Compound	Space group	System	Method	Volume [Å3/atom]	experiment
As2BiO10Ta	Pm	-	PBE	13.5	-
GePbSiSn	Pmm2	under biaxial strain of -1.5% in the (001) plane	PBEsol	28.6	-
gold aluminum iodide (AuAlI4)	R-3m	-	PBE+D3	33.5	-
bcc titanium	-	under an applied pressure of 3 GPa	PBEsol	16.1	Ti (Im-3m) at ambient pressure: volume = 17.68 Å³/atom (298 K, diffraction)
As4In6PSb	P3m1	+2.4% strain applied along the [0001] axis	GFN1-xTB (tight binding)	29.0	-
Ge2SiSn	P3m1	under an applied pressure of 1.5 GPa	LDA	23.2	-
intermetallic SrVBi2	I4/mmm	under biaxial strain of -0.5% in the (001) plane	SevenNet-0 (machine-learned potential)	29.8	-
In2AlSb3	C222	-	r2SCAN	33.2	-
gallium aluminum nitride (Ga3Al5N8)	Cm	-	PBEsol	10.8	-
SSeTeZn3	P3m1	under biaxial strain of -1.5% in the (0001) plane	PBE	23.8	-
ruthenium niobium nitride (RuNb2N3)	P-62m	-	PBE	10.6	-
hafnium zirconium selenide (HfZr3Se8)	Pmmm	-	SevenNet-l3i5 (machine-learned potential)	23.6	-
Mg2CdZnO4	P4mm	-	MACE-MPA-0 (machine-learned potential)	11.1	-
potassium yttrium tetrafluoride (KYF4)	R-3m	-2.4% strain applied along the [11-20] axis	PBEsol	15.5	unstrained KYF4 (P32): volume = 16.39 Å³/atom (293 K, diffraction)
PPbSY	P4/mmm	-	PBE	24.6	-
intermetallic MnCuGa2	P4/mmm	-	PET-OMat-S (machine-learned potential)	13.5	-
Li2NPbSb	P4/mmm	-	PBE+D3(BJ)	17.4	-
zirconium tin oxide (Zr3SnO8)	Pm-3m	-	PBEsol	10.9	-
O8Si3Sn	C2	-	PBEsol	15.5	-
In3GaPAs3	R3m	-	PET-OMAD-S+D3(BJ) (machine-learned potential)	25.4	-
scandium indium nitride (ScInN2)	P4/mmm	-	LDA	11.7	-
indium gallium aluminum nitride (InGaAl3N5)	R3m	-	MACE-MPA-0 (machine-learned potential)	11.8	-
intermetallic NbWAl6	P4/mmm	under an applied pressure of 16 GPa	optB86b-vdW	14.0	-
cesium barium silicide (Cs2BaSi4)	Ima2	-	r2SCAN+D4	35.1	-